DFT results

| compound | space group | system | theory | remark | result | observed |
|---|---|---|---|---|---|---|
| Al3Co | P63/mmc | - | r2SCAN meta-GGA | - | elastic shear modulus 80 GPa; Young's modulus E 202 GPa | - |
| Ni4BiO8 (0001) | R-3m | - | r2SCAN meta-GGA | - | specific surface energy 0.30 J/m2 | - |
| GaS | R-3m | - | r2SCAN+rVV10 | - | compression modulus 36 GPa | GaS (P63/mmc): bulk modulus 37 GPa |
| ZrRu3C | Pm-3m | - | r2SCAN meta-GGA | - | E_form -0.37 eV per atom | - |
| W3Ta | Immm | carbon in an interstitial position | r2SCAN meta-GGA | - | C binding energy (one added atom) -0.80 eV; ΔV on adding one C atom 9.1 Å³; Δμ_tot of the cell upon incorporation of a single C atom 0.00 Bohr magnetons | - |
| Hg8Mg7CuO16 | C2/m | - | r2SCANh | - | calculated VBM–CBM gap 1.99 eV | - |
| V2C | Pbcn | (102) surface | DFT-LDA | - | specific surface energy 3.60 J/m2 | - |
| Ga2BaAs2 | P21/c | - | HSE06 with spin-orbit coupling | - | HSE06 direct–fundamental gap difference including SOC 0.15 eV; spin–orbit lowering of the HSE06 gap Eg 0.01 eV | - |
| NiTe | R-3m | - | r2SCAN+rVV10 | - | cell volume per atom 19.7 A^3/atom | NiTe (P63/mmc): volume 18.15 Å³/atom (diffraction) |
| tetragonal SrSnO3 | I4/mcm | (100) surface | the study of adsorption in HSE06+D4 (starting from r2SCAN's structures) | - | E_ads of OH (HSE06+D4) 0.92 eV | - |
| Bi8Ag7LiK8Cl40 (5 1 -2) | C2 | - | r2SCAN meta-GGA | perhaps lowered by a distortion | specific surface energy 0.14 J/m2 | - |
| IrSc3O7 | C2221 | - | HSE06 hybrid DFT | - | calculated minimum direct energy gap 1.61 eV | - |